Calculated properties

| formula | space group | system | method | remark | result | experiment |
|---|---|---|---|---|---|---|
| calcium lead sulfide CaPb4S5 | Immm | - | PBEsol | - | Debye temperature Θ_D from the average sound velocity 248.6 K | - |
| In3GaSb4 | P-4m2 | - | vdW-DF2 | - | volume 38.3 Å³/atom | - |
| TaRhIr2 intermetallic | P4/mmm | - | RPA@r2SCAN | - | enthalpy of formation -0.70 eV atom⁻¹ | - |
| hexagonal FeInO3 | - | pressure: 9 GPa | r²SCAN | not the ground state | volume 11.4 Å³/atom | FeInO3 (P63/mmc) at ambient pressure: volume 11.67 Å³/atom (296 K, diffraction) |
| barium strontium magnesium antimonide Ba2SrMg2Sb4 | C2/m | - | r²SCAN | - | theoretical density 4.824 g/cc; avg. NN distance r_NN 3.074 Å; cell length a 17.80 Å; lattice constant b 4.903 Å; length of lattice vector c 7.605 Å; conventional unit-cell parameter β 111.4 degrees | - |
| sodium gold sulfide NaAuS2 | P4/mbm | - | r²SCAN | - | theoretical density 5.481 g/cc; avg. NN distance r_NN 2.562 Å; cell length a 7.066 Å; length of lattice vector c 3.448 Å; avg. NN distance at the Na site (14 neighbors) 3.308 Å | - |
| W2GeC | P63/mmc | - | r²SCAN | without LO-TO splitting | maximum zone-center phonon frequency (no LO-TO splitting) 622 cm^-1 | - |
| tungsten monohydride | P63/mmc | (0001) plane strained biaxially by -3% | HISS+SOC | - | DOS within ~0.2 eV of E_F 0.251 states/eV per atom; mean Fermi speed 4.643 10⁵ m/s; E_strain 34.10 meV per atom; ⟨σ_∥⟩ (tension positive) -22.43 GPa | - |
| Ag2GeS3 | Cmc21 | - | vdW-DF3-opt2 | - | enthalpy of formation -0.29 eV atom⁻¹ | formation enthalpy -198 kJ/mol (298 K, EMF) |
| lead silicide Pb7Si | P-43m | - | HSEsol | - | calculated E_gap 0.00 eV | - |
| PtCu3 | Cmmm | - | PBEsol | - | electron-phonon resistivity at 300 K 3.2 μΩ cm | PtCu3 (disordered fcc (A1), Fm-3m): resistivity 1.8 μΩ cm (298 K, phonon part only, residual resistivity subtracted) |
| PdInSn intermetallic | P42/mmc | - | PET-MAD-S 1.6 (machine-learned potential) | - | C44 28.81 GPa; ν_H 0.344; v_L (polycrystal) 3.695 km s⁻¹; transverse sound velocity v_t of the polycrystalline aggregate 1.801 km s⁻¹; Debye temperature Θ_D from the average sound velocity 214.8 K | - |
| Cl4K2Se | I4/mmm | - | PBEsol | - | enthalpy of formation -1.31 eV atom⁻¹ | - |
| PtS3Se3Sn2 | P3m1 | ε_[0001] = +2.4%, uniaxial | rVV10 | doubtful: the gap is so narrow that the bands may be crossed or inverted | calculated lowest direct bandgap 0.900 eV | - |
| calcium copper platinum silicide CaCuPtSi2 | I-4m2 | +2.4% biaxial strain in (001), no Poisson relaxation | r²SCAN | - | avg. NN distance r_NN 2.600 Å; shortest Si nearest-neighbour distance 2.440 Å; longest Si bond length in the first coordination shell 2.450 Å | - |
| chalcostibite CuSbS2 | Pnma | +1.2% uniaxial strain along [100] | HSE06 | - | min. optical phonon freq. at Γ (imag. as negative) 34.76 cm^-1 | - |
| cesium rubidium bromide CsRb2Br3 | P-3m1 | at the lattice parameters of CsRb2Cl3 | LDA | without LO-TO splitting | maximum zone-center phonon frequency (no LO-TO splitting) 140 cm^-1 | - |
| Ba2ZnPb intermetallic | Fm-3m | - | PBEsol | - | enthalpy of formation -0.40 eV atom⁻¹ | - |
| AgGa4InS4Se4 | P-42m | - | BLYP | - | volume 27.2 Å³/atom | - |
| NiCuAl intermetallic | Cmcm | (010) plane strained biaxially by +2.4% | PBEsol | - | DOS within ~0.2 eV of E_F 0.310 states/eV per atom; E_strain 11.25 meV per atom; ⟨σ_∥⟩ (tension positive) 6.046 GPa | - |
| zirconium germanate | Cmmm | - | PBEsol | without LO-TO splitting | maximum zone-center phonon frequency (no LO-TO splitting) 781 cm^-1 | ZrGeO4 (I41/a): highest zone-centre phonon 802 cm⁻¹ (powder, Raman spectroscopy) |
| Bi2CdSi | I-42d | ε_[100] = +1%, uniaxial | r²SCAN | - | length of lattice vector c 12.39 Å; theoretical density 6.874 g/cc; avg. NN distance r_NN 2.753 Å; shortest Cd nearest-neighbour distance 2.905 Å; longest Cd bond length in the first coordination shell 2.905 Å; mean strain normal to the load axis -0.372 % | - |
| VFe3 intermetallic | Pm-3m | ε_[111] = -0.5%, uniaxial | CHGNet 0.3.0 (machine-learned potential) | without LO-TO splitting | maximum zone-center phonon frequency (no LO-TO splitting) 254 cm^-1 | - |
| Ca2Co3Au intermetallic | R-3m | +2% biaxial strain in (10-10), no Poisson relaxation | HISS | - | DOS within ~0.2 eV of E_F 0.289 states/eV per atom; spin polarization near E_F 5.48 %; largest local magnetic moment (spin contribution) 1.945 μ_B; E_strain 6.430 meV per atom; ⟨σ_∥⟩ (tension positive) 2.468 GPa | - |
| As4Ir4SSe3 | R3 | - | optB88-vdW | doubtful: it includes the strain energy of another functional's geometry | enthalpy of formation -0.47 eV atom⁻¹ | - |
| paratellurite (tellurium dioxide) | - | -3% biaxial strain in (110), no Poisson relaxation | r²SCAN | - | avg. NN distance r_NN 1.890 Å; shortest O nearest-neighbour distance 1.889 Å; longest O bond length in the first coordination shell 2.127 Å | - |
| Mg4S3Te | Cm | - | rVV10 | doubtful: it includes the strain energy of another functional's geometry | enthalpy of formation -1.36 eV atom⁻¹ | - |
| barium magnesium oxide BaMg2O3 | Immm | - | PET-OMAD-S (machine-learned potential) | - | B_0 112 GPa | - |
| Ta2RhSi2 | P4/mbm | - | PBEsol+DMFT | - | largest paramagnetic-state d-shell local moment at long times 0.027 μ_B; largest instantaneous d-shell moment m_inst 1.195 μ_B; mass enhancement m*/m 1.020 | - |
| GeOSr3 | Pm-3m | at the lattice parameters of Ca3GeO | SevenNet-0 (machine-learned potential) | - | min. optical phonon freq. at Γ (imag. as negative) 63.33 cm^-1 | - |
| CaMgSSe | Amm2 | - | r2SCANh | - | calculated lowest direct bandgap 3.802 eV | - |
| In3AlAs3Sb | Pmm2 | at 1.5 GPa | HSE06 | - | cell length a 4.280 Å; lattice constant b 8.591 Å; length of lattice vector c 6.026 Å; theoretical density 5.380 g/cc; avg. NN distance r_NN 2.567 Å; shortest As nearest-neighbour distance 2.465 Å | - |